B$_2$Ga$_2$Al$_3$As$_7$ (R3m, rhombohedral) was studied in PBEsol, where its computed band gap E$_g$ equals 0.22 eV.
Within HSE06+D3(BJ), SrZnAsI (R-3m) is found to have a computed band gap E$_g$ of 1.36 eV.
Within r²SCAN+D4, BaHBrCl (Pm, monoclinic) ((001) in-plane biaxial strain of +1%, no out-of-plane cell relaxation) is found to have a computed band gap E$_g$ of 5.59 eV.
Zn$_3$TiRh$_4$ (P4/mmm, tetragonal) was studied in r²SCAN, where its computed band gap E$_g$ equals 0.00 eV.
ZrCuGa$_5$ (P4/mmm, tetragonal) was studied in HSE03, where its computed band gap E$_g$ equals 0.00 eV.
Ga$_2$Al$_3$P$_4$As (Imm2, orthorhombic) (at 8 GPa) was studied in evGW0@r²SCAN, where its computed band gap E$_g$ equals 2.04 eV.
MgCd$_2$HgS$_4$ (Pm, monoclinic) was studied in rSCAN, where its computed band gap E$_g$ equals 1.49 eV.
ZnTe ([110], [001] shear strain component = +0.75%) was studied in LDA (VWN), where its computed band gap E$_g$ equals 0.97 eV. As measured, unstrained ZnTe (F-43m) has a band gap of 2.3 eV (300 K).
ZrMoN (P4/nmm, tetragonal) (at 4 GPa) was studied in PBEsol, where its computed band gap E$_g$ equals 0.00 eV.
InGaSb$_2$O$_8$ (P$\bar{1}$, triclinic) was studied in TPSSh, where its computed band gap E$_g$ equals 2.16 eV.
CaCuGaAl2 (I4mm) was studied in MS2, where its computed band gap E$_g$ equals 0.00 eV.
Zr$_2$S$_3$Te (P3m1, trigonal) was studied in LDA, where its computed band gap E$_g$ equals 0.00 eV.
MgZn$_3$TeSe$_3$ (Pm, monoclinic) was studied in HSE06, where its computed band gap E$_g$ equals 2.10 eV.
B20 AuBe was studied in r²SCAN+SOC, where its computed band gap E$_g$ equals 0.00 eV. Measurements on it find a band gap of 0 eV (a metal, no gap).
Mg$_2$TiSn (P4/mmm, tetragonal) was studied in r²SCAN+SOC, where its computed band gap E$_g$ equals 0.00 eV.
Within HSE06, MgCrCl6 (R-3) (remark: doubtful: the run may have ended in a false, metastable or unconverged electronic or spin state) is found to have a computed band gap E$_g$ of 0.00 eV.
Within HSE06, Cs$_2$SrGe$_2$Se$_2$S$_2$ (C2/m, monoclinic) (at the lattice parameters of Cs$_2$SrSn$_2$Se$_2$S$_2$) is found to have a computed band gap E$_g$ of 1.56 eV.
Within DD-RSH-CAM, LaGeN$_2$F (Cmcm, orthorhombic) (-2.4% [100] uniaxial strain) is found to have a computed band gap E$_g$ of 3.36 eV.
La$_6$MnZnN$_2$ (I4/mmm, tetragonal) was studied in HSE03, where its computed band gap E$_g$ equals 0.00 eV.
Within SG4, SrCaY2Au4Zn4 (C2/m) is found to have a computed band gap E$_g$ of 0.00 eV.
Ag$_2$HgSiS$_4$ (I$\bar{4}$2m, tetragonal) was studied in r²SCAN, where its computed band gap E$_g$ equals 0.81 eV.
Mg$_5$SSe$_4$ (I4/mmm, tetragonal) (-0.75% (001) biaxial strain) was studied in HSE06, where its computed band gap E$_g$ equals 2.82 eV.
LiBaSF (P4/nmm, tetragonal) was studied in CAM-B3LYP, where its computed band gap E$_g$ equals 7.69 eV.
Within LDA, PtMnTe$_4$ (P2/m, monoclinic) (remark: not the ground state) is found to have a computed band gap E$_g$ of 0.00 eV.
HfTiB$_4$ (P6/mmm, hexagonal) (1/1 SL) was studied in HSEsol+SOC, where its computed band gap E$_g$ equals 0.00 eV.
Nb$_2$Ru$_2$CN (Pm, monoclinic) was studied in HSE06, where its computed band gap E$_g$ equals 0.00 eV.
MgO (P3m1, trigonal) was studied in PBEsol, where its computed band gap E$_g$ equals 3.43 eV. Measurements on MgO (Fm-3m) find a band gap of 7.7 eV (direct, optical).
Within AM05, AlGaNP (P1, triclinic) (+2.25% uniaxial deformation along [100], cell otherwise fixed) is found to have a computed band gap E$_g$ of 0.00 eV.
Within HSE06, Cs3KRb2Au3Br3 (Cm) is found to have a computed band gap E$_g$ of 3.42 eV.
Ir$_3$Ge (I4/mcm, tetragonal) was studied in rSCAN, where its computed band gap E$_g$ equals 0.00 eV.
Within HSE06, VTaSi (P4/nmm, tetragonal) (at the lattice parameters of HfTaSi) is found to have a computed band gap E$_g$ of 0.00 eV.
Sc3AgGa2 (P4/mmm) was studied in HSEsol, where its computed band gap E$_g$ equals 0.00 eV.